Computed values

alpha-Ta₃Ge was studied in r2SCAN, where its volume equals 17.3 Å³/atom.
CuCoP₂O₇ (P1, #1) was studied in r2SCAN+U, where its volume equals 11.0 Å³/atom. Experiment gives CuCoP2O7 (P1) a volume of 10.79 Å³/atom (293 K, diffraction).
Within PBE, TcBe3 (P63/mmc) is found to have a volume of 9.6 Å³/atom.
Within PBE, Ca₂As (I4/mmm, #139) is found to have a volume of 27.6 Å³/atom.
Within HSE06, CsAu₃S₂ (P3̄m1, #164) is found to have a volume of 33.1 Å³/atom. In the lab, it shows a volume of 28.11 Å³/atom (diffraction).
Within r2SCAN, HgVO₃ (C2/m, #12) is found to have a volume of 15.5 Å³/atom.
Within r2SCAN, NaPtCd2 (Fm-3m) is found to have a volume of 18.6 Å³/atom.
PrCo₂Ge₂ (I4/mmm, #139) (non-spin-polarized) was studied in PBE, where its volume equals 16.9 Å³/atom.